Calculations on LuGa3 (Pm-3m) with r2SCAN yield a net magnetization of 0.00 μB per atom.

With r2SCAN, we obtain for Li2C2 (Immm) a mean atomic volume of 11.7 Å3/atom. Experimentally, it has a volume of 11.99 Å³/atom (diffraction).

With r2SCAN, we obtain for MgBeSe2 (I-42d, no. 122) an electron effective mass m* of 0.39 m_0.

Calculations on Bi3O2S3 (I4/mmm) with r2SCAN+rVV10 yield an electron effective mass m* of 0.24 m_0.

With HSE06, we obtain for Tl4ZrS4 (P-1) a calculated E_g of 2.08 eV.

With r2SCAN, we obtain for ordered CrSe0.5S0.5 (C222, no. 21) a net magnetization of 2.00 μB per atom.

With r2SCAN, we obtain for Ca2Al3O6 (I-43m, no. 217) a calculated density of 2.35 g/cm³, an energy relative to competing phases of 55 meV per atom and a cohesive energy of 6.07 eV/atom.

With r2SCAN, we obtain for ScWTcOs (Pmma, no. 51) a r2SCAN resistivity of a square wire of width 8 nm at 300 K of 24.6 μΩ·cm.

With r2SCAN, we obtain for CsNbMoO6 (Cc, no. 9) a formation energy per atom of -2.53 eV/atom.

With PBEsol, we obtain for HfGe (Cmcm, no. 63) a mean atomic volume of 17.8 Å3/atom.

With r2SCAN, we obtain for BaMgSi (P4/nmm, no. 129) a width of the photon-energy interval showing hyperbolic behaviour of 0.00 eV, a C* (CIE L*C*h) of 3, a L* of 76, an a* value of -2, a CIELAB b* of 3 and a flat-surface solar absorptance of 56 %.

With phonons alone in PBEsol, at 300 K, we obtain for CaHg3 (P63/mmc, no. 194) an electron mean free path at 300 K of 6.7 nm.